Calculated properties

formula  space group  theory  remark  result  measured
Au2AgIn  Pmmn  r2SCAN meta-GGA  -  shear modulus 19 GPa; Young's modulus 53 GPa  -
TlHgF2  I4/mmm  r2SCAN meta-GGA  -  formation energy -1.6 eV per atom  -
Mg3NbGa3  R-3m  r2SCAN meta-GGA  -  volume 19 Å³ per atom  -
Pt8In2Si  P4/mmm  r2SCAN meta-GGA  -  formation energy -0.5 eV per atom  -
spinel ZnSc2Te4  -  HSE06 with spin-orbit coupling  -  computed band gap 0.0 eV  -
PbZrF6 (lead hexafluorozirconate)  P-6  HSE06 hybrid DFT  -  formation energy -3.3 eV per atom  -
NaBS2O8  I-4  a fit to the RPA's screening (on r2SCAN's bands)  -  inverse range of the screening 1.46 Å⁻¹  -
K5AuSb2  Pmmn  r2SCAN+rVV10  -  density 3.62 g/cm³; cohesive energy 2.18 eV/atom; states at Fermi level 0.028 per eV per atom  -
Rb2CoPdF6  P4/mmm  r2SCAN+U  -  density 4.98 g/cm³; energy above competing phases 8 meV/atom  -
B1 thorium monoarsenide  -  r2SCAN+rVV10  -  net magnetic moment 0.0 μB per atom  -
FeAsO4 (ferric arsenate)  Cmcm  r2SCAN+U  -  formation energy -1.5 eV per atom  FeAsO4 (P21/c): formation enthalpy = -1.553 eV/atom (298.15 K, calorimetry)
Y2UOs2  P4/mbm  r2SCAN meta-GGA  -  density 11.90 g/cm³; energy above competing phases 90 meV/atom; cohesive energy 6.25 eV/atom; states at Fermi level 0.84 per eV per atom  -
NiClF  P3m1  r2SCAN+U+rVV10  the magnetic order is undecided  largest atomic moment 1.69 μB; magnetisation 0.00 T; lead of parallel spins over the best other order 0.0 meV per magnetic atom  -
SrLuCuS3  Cmcm  r2SCAN meta-GGA  -  volume 21 Å³ per atom  volume = 21.15 Å³/atom (298 K, diffraction)
O3-NaTiO2  R-3m  r2SCAN+U+rVV10  -  density 3.91 g/cm³; energy above competing phases -27 meV/atom  -
Au(BF4)F  P4/n  r2SCAN meta-GGA  -  volume 13 Å³ per atom  -
CuAl2Cl7  P-421m  HSE06 hybrid DFT  -  computed band gap 4.5 eV  -
CmBO3  P21/m  HSE06 hybrid DFT  -  computed band gap 5.6 eV  -
CaCeMoO6  P-1  r2SCAN+U  -  volume 13 Å³ per atom  -
LiFeSi  P21/m  r2SCAN+rVV10  -  density 3.76 g/cm³; cohesive energy 3.92 eV/atom; states at Fermi level 0.429 per eV per atom  -
cubic double perovskite Sr2CrRuO6  -  DFT (PBE)  -  largest atomic moment 1.84 μB; magnetisation 0.00 T; size of the spin polarisation at Fermi level 100 %  -
RbHg2  Imma  r2SCAN meta-GGA  -  volume 35 Å³ per atom  -
Ca(ClO4)2 (calcium perchlorate)  P-42m  r2SCAN meta-GGA  -  computed least direct gap 6.50 eV  -
CuWO4 (copper(II) tungstate)  P-1  DFT (PBE)  -  volume 12 Å³ per atom  volume = 11.02 Å³/atom (diffraction)